Computed values

| Compound | Symmetry | System | observed | Theory | Result |
|---|---|---|---|---|---|
| V2W3O14 | R-3m | - | - | DD-r²SCANH with spin-orbit coupling | excess of the least direct gap over the band gap by DD-r2SCANH 0.00 eV |
| Ca3SiO | Pm-3m | - | Ca3SiO (Pnma): volume = 20.98 Å³/atom (diffraction) | PBEsol | volume 20.2 Å³/atom |
| LuPa3N4 | P4/nmm | - | - | r2SCAN | formation energy -1.84 eV/atom |
| (1 0 -1)-oriented YAuTe2 surface | Cm | - | - | r²SCAN+rVV10 | surface energy 0.54 J/m2 |
| LiZn10GaGe8Se16S12 | C2 | - | - | HSE06 | theoretical band gap 2.75 eV |
| Ca3Al2Hf2SiO12 | I4122 | - | - | r2SCAN | shear modulus 80 GPa; Young's modulus 202 GPa |
| Ti6C5 | C2/m | - | - | r2SCAN | volume 11.1 Å³/atom |
| Co(PO2Cl2)Cl·H2O | P21/c | - | - | r²SCAN+U+rVV10 | magnetic moment 0.00 μB/atom |
| Hf2N3 | Ia-3 | (110) surface | - | r2SCAN | surface energy 0.84 J/m2 |
| Ca2RhCu3 | R-3m | - | - | r2SCAN | bulk modulus 90 GPa |
| Al2Nb6O11 | P-3m1 | - | - | HSEsol | theoretical least direct gap 1.99 eV; density 6.05 g/cm³; energy above competing phases -33 meV/atom |
| tialite (aluminum titanate) | - | - | density = 3.67 g/cm³ (orthorhombic, 298 K) | r2SCAN | density 3.72 g/cm³; energy above competing phases 23 meV/atom; cohesive energy 6.55 eV/atom |
| sodium lanthanum titanate (NaLaTi2O6) | R3 | (02-21)-oriented surface | - | r2SCAN | surface energy 1.07 J/m2 |
| BiRuO5 | P1 | - | - | r²SCAN+rVV10 | shear modulus 13 GPa; Young's modulus 35 GPa |
| SrWO4 | P21/c | - | - | HSE06 | theoretical least direct gap 6.39 eV |
| α-B2O3 | P3121 | (10-11) surface | - | r2SCAN | ionization potential 8.48 eV |